Computed values

We ran WC on KRbAgRhF6 (F-43m) and found that its shear modulus (VRH average) is 12.03 GPa, its Young's modulus (Voigt–Reuss–Hill average) is 33.62 GPa, its highest Gamma-point phonon wavenumber of the calculated cell is 514.3 cm^-1, its Poisson's ratio (Voigt–Reuss–Hill average) is 0.398, its v_L (polycrystal) is 3.908 km/s and its transverse elastic wave velocity in the polycrystal is 1.611 km/s.
We ran GFN1-xTB (tight binding) on B4N2PAs (P3m1, trigonal) and found that its shear modulus (VRH average) is 152.5 GPa, its Young's modulus (Voigt–Reuss–Hill average) is 368.9 GPa, its single-crystal elastic constant C11 is 399.6 GPa, its single-crystal elastic constant C12 is 104.9 GPa and its single-crystal elastic constant C13 is 79.33 GPa.
We ran HISS on SrMn2Bi2 (P-3m1) (remark: not the ground state) and found that its shear modulus (VRH average) is 24.14 GPa, its Young's modulus (Voigt–Reuss–Hill average) is 60.20 GPa, its single-crystal elastic constant C11 is 76.27 GPa, its single-crystal elastic constant C12 is 26.50 GPa, its single-crystal elastic constant C13 is 21.49 GPa and its single-crystal elastic constant C33 is 66.62 GPa.
When Ga4AlAsP4 (R3m, rhombohedral) is calculated with PET-OMAD-S (machine-learned potential), the shear modulus (VRH average) is 43.15 GPa, the Young's modulus (Voigt–Reuss–Hill average) is 108.9 GPa, the single-crystal elastic constant C11 is 142.5 GPa, the single-crystal elastic constant C12 is 48.15 GPa, the single-crystal elastic constant C13 is 38.05 GPa and the single-crystal elastic constant C33 is 151.6 GPa.
When BiSbSeTe2 (P2/m, monoclinic) is calculated with rVV10, the shear modulus (VRH average) is 19.77 GPa, the Young's modulus (Voigt–Reuss–Hill average) is 49.80 GPa and the Poisson's ratio (Voigt–Reuss–Hill average) is 0.260.
When TiCu2 (P6/mmm) is calculated with PET-OMAD-S (machine-learned potential), the shear modulus (VRH average) is 52.63 GPa, the Young's modulus (Voigt–Reuss–Hill average) is 139.9 GPa, the single-crystal elastic constant C11 is 253.1 GPa, the single-crystal elastic constant C12 is 113.2 GPa, the single-crystal elastic constant C13 is 70.33 GPa and the single-crystal elastic constant C33 is 225.4 GPa.
When NaICl6 (R-3) is calculated with PET-MAD-S 1.6+D3(BJ) (machine-learned potential), the shear modulus (VRH average) is 8.43 GPa, the Young's modulus (Voigt–Reuss–Hill average) is 21.54 GPa, the single-crystal elastic constant C11 is 27.40 GPa, the single-crystal elastic constant C12 is 9.11 GPa, the single-crystal elastic constant C13 is 10.85 GPa and the single-crystal elastic constant C33 is 29.47 GPa.
We ran PBE0 on Ba3SeO6 (R-3, rhombohedral) and found that its shear modulus (VRH average) is 24.51 GPa, its Young's modulus (Voigt–Reuss–Hill average) is 68.28 GPa, its single-crystal elastic constant C11 is 142.3 GPa, its single-crystal elastic constant C12 is 86.38 GPa, its single-crystal elastic constant C13 is 86.76 GPa and its single-crystal elastic constant C33 is 152.3 GPa.
When AgZnInS3 (Cm, monoclinic) is calculated with PET-OMAD-S (machine-learned potential), the shear modulus (VRH average) is 19.73 GPa, the Young's modulus (Voigt–Reuss–Hill average) is 53.75 GPa, the Poisson's ratio (Voigt–Reuss–Hill average) is 0.362, the v_L (polycrystal) is 4.366 km/s, the transverse elastic wave velocity in the polycrystal is 2.030 km/s and the Debye temperature from elastic constants is 242.2 K.
In the lab, ZnSe (F-43m) shows a shear modulus of 28.9 GPa (polycrystal, ultrasonic pulse-echo overlap) and a Young's modulus of 75.4 GPa (polycrystal, ultrasonic pulse-echo overlap). We ran GGA-PBEsol on 2H-zinc selenide and found that its shear modulus (VRH average) is 27.96 GPa, its Young's modulus (Voigt–Reuss–Hill average) is 73.41 GPa, its single-crystal elastic constant C11 is 105.2 GPa, its single-crystal elastic constant C12 is 50.51 GPa and its single-crystal elastic constant C13 is 38.20 GPa.
When MgZn2S2Te (P3m1, trigonal) is calculated with PET-MAD-S 1.6+D3(BJ) (machine-learned potential), the shear modulus (VRH average) is 25.32 GPa, the Young's modulus (Voigt–Reuss–Hill average) is 66.58 GPa, the single-crystal elastic constant C11 is 100.7 GPa, the single-crystal elastic constant C12 is 41.32 GPa, the single-crystal elastic constant C13 is 37.42 GPa and the single-crystal elastic constant C33 is 105.4 GPa.
We ran GGA-PBEsol on HfTi2Fe3Al6 (Imm2) and found that its shear modulus (VRH average) is 60.38 GPa, its Young's modulus (Voigt–Reuss–Hill average) is 160.3 GPa, its Poisson's ratio (Voigt–Reuss–Hill average) is 0.328, its v_L (polycrystal) is 6.201 km/s and its transverse elastic wave velocity in the polycrystal is 3.140 km/s.
We ran GGA-PBEsol on ZnBi2ZrO6 (R3, rhombohedral) and found that its shear modulus (VRH average) is 26.21 GPa, its Young's modulus (Voigt–Reuss–Hill average) is 72.28 GPa, its single-crystal elastic constant C11 is 187.6 GPa, its single-crystal elastic constant C12 is 119.7 GPa and its single-crystal elastic constant C13 is 52.69 GPa.
When Y3Si2N3O4 (I-4m2, tetragonal) is calculated with MACE-MPA-0 (machine-learned potential), the shear modulus (VRH average) is 128.8 GPa, the Young's modulus (Voigt–Reuss–Hill average) is 320.1 GPa, the single-crystal elastic constant C11 is 367.1 GPa, the single-crystal elastic constant C12 is 163.5 GPa, the single-crystal elastic constant C13 is 140.7 GPa and the single-crystal elastic constant C33 is 269.4 GPa.
We ran HSE on Fe4HfSi3 (P4/mmm, tetragonal) and found that its shear modulus (VRH average) is 158.7 GPa, its Young's modulus (Voigt–Reuss–Hill average) is 395.6 GPa, its single-crystal elastic constant C11 is 468.3 GPa, its single-crystal elastic constant C12 is 166.1 GPa, its single-crystal elastic constant C13 is 142.5 GPa and its single-crystal elastic constant C33 is 500.0 GPa.
When AgIn3As2Se2 (P-4m2, tetragonal) is calculated with PET-OMAD-S (machine-learned potential), the shear modulus (VRH average) is 19.15 GPa, the Young's modulus (Voigt–Reuss–Hill average) is 51.20 GPa, the single-crystal elastic constant C11 is 84.48 GPa, the single-crystal elastic constant C12 is 29.45 GPa, the single-crystal elastic constant C13 is 44.01 GPa and the single-crystal elastic constant C33 is 66.61 GPa.
We ran PET-OMat-S (machine-learned potential) on CaNi3Al2 (P6/mmm, hexagonal) and found that its shear modulus (VRH average) is 62.99 GPa, its Young's modulus (Voigt–Reuss–Hill average) is 157.7 GPa, its single-crystal elastic constant C11 is 171.1 GPa, its single-crystal elastic constant C12 is 53.54 GPa, its single-crystal elastic constant C13 is 72.39 GPa and its single-crystal elastic constant C33 is 227.7 GPa.
We ran MACE-MPA-0+D3(BJ) (machine-learned potential) on K2CuAuO4 (Amm2, orthorhombic) and found that its shear modulus (VRH average) is 15.70 GPa, its Young's modulus (Voigt–Reuss–Hill average) is 40.93 GPa, its Poisson's ratio (Voigt–Reuss–Hill average) is 0.304, its v_L (polycrystal) is 3.510 km/s, its transverse elastic wave velocity in the polycrystal is 1.864 km/s and its Debye temperature from elastic constants is 234.5 K.
We ran GGA-PBEsol on MgPbSn2S3Se (Pm, monoclinic) and found that its shear modulus (VRH average) is 21.01 GPa, its Young's modulus (Voigt–Reuss–Hill average) is 54.37 GPa, its Poisson's ratio (Voigt–Reuss–Hill average) is 0.294, its v_L (polycrystal) is 3.580 km/s, its transverse elastic wave velocity in the polycrystal is 1.934 km/s and its Debye temperature from elastic constants is 223.4 K.
We ran PET-OMAD-S (machine-learned potential) on Mg8Sn3Ge (Pm-3m, cubic) and found that its shear modulus (VRH average) is 25.08 GPa, its Young's modulus (Voigt–Reuss–Hill average) is 62.22 GPa, its highest Gamma-point phonon wavenumber of the calculated cell is 274.6 cm^-1, its mixing energy relative to Mg2Ge and Mg2Sn in the Fm-3m structure is 9.967 meV atom⁻¹, its Poisson's ratio (Voigt–Reuss–Hill average) is 0.240 and its v_L (polycrystal) is 4.566 km/s.
When titanium(IV) nitride (Ti3N4) (R-3m, rhombohedral) is calculated with GGA-PBEsol, the shear modulus (VRH average) is 71.44 GPa, the Young's modulus (Voigt–Reuss–Hill average) is 194.7 GPa, the single-crystal elastic constant C11 is 404.7 GPa, the single-crystal elastic constant C12 is 212.2 GPa, the single-crystal elastic constant C13 is 151.5 GPa and the single-crystal elastic constant C33 is 316.9 GPa.
When MgBe2HgTe4 (P-42m, tetragonal) is calculated with MACE-MPA-0 (machine-learned potential), the shear modulus (VRH average) is 20.99 GPa, the Young's modulus (Voigt–Reuss–Hill average) is 55.03 GPa, the highest Gamma-point phonon wavenumber of the calculated cell is 460.0 cm^-1, the Poisson's ratio (Voigt–Reuss–Hill average) is 0.311, the v_L (polycrystal) is 3.749 km/s and the transverse elastic wave velocity in the polycrystal is 1.963 km/s.
When TlInSeBr6 (I-4, tetragonal) is calculated with GGA-PBEsol, the shear modulus (VRH average) is 4.85 GPa, the Young's modulus (Voigt–Reuss–Hill average) is 13.42 GPa, the highest Gamma-point phonon wavenumber of the calculated cell is 213.9 cm^-1, the Poisson's ratio (Voigt–Reuss–Hill average) is 0.383, the v_L (polycrystal) is 2.161 km/s and the transverse elastic wave velocity in the polycrystal is 0.942 km/s.
We ran PET-OMat-S (machine-learned potential) on Hg2Be3S4Se (R3m) and found that its shear modulus (VRH average) is 24.58 GPa, its Young's modulus (Voigt–Reuss–Hill average) is 65.25 GPa, its single-crystal elastic constant C11 is 83.30 GPa, its single-crystal elastic constant C12 is 37.67 GPa, its single-crystal elastic constant C13 is 47.81 GPa and its single-crystal elastic constant C33 is 166.2 GPa.
When La2Rh3Au (R-3m, rhombohedral) is calculated with MACE-MPA-0 (machine-learned potential), the shear modulus (VRH average) is 29.52 GPa, the Young's modulus (Voigt–Reuss–Hill average) is 81.65 GPa, the single-crystal elastic constant C11 is 169.1 GPa, the single-crystal elastic constant C12 is 95.03 GPa, the single-crystal elastic constant C13 is 91.02 GPa and the single-crystal elastic constant C33 is 157.0 GPa.
We ran GGA-PBEsol on Li4HCl2Br (P2/m) and found that its shear modulus (VRH average) is 18.33 GPa, its Young's modulus (Voigt–Reuss–Hill average) is 45.45 GPa, its Poisson's ratio (Voigt–Reuss–Hill average) is 0.240, its v_L (polycrystal) is 4.782 km/s and its transverse elastic wave velocity in the polycrystal is 2.797 km/s.
We ran SevenNet-0 (machine-learned potential) on Sr3CaCl8 (I4/mmm, tetragonal) and found that its shear modulus (VRH average) is 13.20 GPa, its Young's modulus (Voigt–Reuss–Hill average) is 35.34 GPa, its single-crystal elastic constant C11 is 73.17 GPa, its single-crystal elastic constant C12 is 19.18 GPa, its single-crystal elastic constant C13 is 17.86 GPa and its single-crystal elastic constant C33 is 72.25 GPa.
We ran MACE-MPA-0 (machine-learned potential) on Ti4Zn (I4/mmm, tetragonal) and found that its shear modulus (VRH average) is 42.51 GPa, its Young's modulus (Voigt–Reuss–Hill average) is 113.7 GPa, its single-crystal elastic constant C11 is 192.5 GPa, its single-crystal elastic constant C12 is 57.82 GPa, its single-crystal elastic constant C13 is 101.5 GPa and its single-crystal elastic constant C33 is 143.2 GPa.
When BaSrPdAg (Amm2, orthorhombic) is calculated with SevenNet-l3i5 (machine-learned potential), the shear modulus (VRH average) is 11.35 GPa, the Young's modulus (Voigt–Reuss–Hill average) is 30.34 GPa, the Poisson's ratio (Voigt–Reuss–Hill average) is 0.337, the v_L (polycrystal) is 2.849 km/s, the transverse elastic wave velocity in the polycrystal is 1.413 km/s and the Debye temperature from elastic constants is 148.6 K.
When ZnNiCu (Imma, orthorhombic) is calculated with PET-OMat-S (machine-learned potential), the shear modulus (VRH average) is 41.83 GPa, the Young's modulus (Voigt–Reuss–Hill average) is 113.2 GPa, the Poisson's ratio (Voigt–Reuss–Hill average) is 0.353, the v_L (polycrystal) is 4.756 km/s, the transverse elastic wave velocity in the polycrystal is 2.269 km/s and the Debye temperature from elastic constants is 325.0 K.
We ran MACE-MPA-0 (machine-learned potential) on Sc6Ni2RuIr3 (C2/m, monoclinic) and found that its shear modulus (VRH average) is 61.20 GPa, its Young's modulus (Voigt–Reuss–Hill average) is 160.9 GPa, its highest Gamma-point phonon wavenumber of the calculated cell is 259.2 cm^-1, its mixing energy relative to Sc2RuIr and Sc2NiIr in the P4/mmm structure is -7.324 meV atom⁻¹, its Poisson's ratio (Voigt–Reuss–Hill average) is 0.315 and its v_L (polycrystal) is 5.027 km/s.
When CuSbTe (Pmn21) is calculated with PET-OMat-S (machine-learned potential), the shear modulus (VRH average) is 20.71 GPa, the Young's modulus (Voigt–Reuss–Hill average) is 56.03 GPa, the Poisson's ratio (Voigt–Reuss–Hill average) is 0.353, the v_L (polycrystal) is 3.569 km/s, the transverse elastic wave velocity in the polycrystal is 1.703 km/s and the Debye temperature from elastic constants is 197.0 K.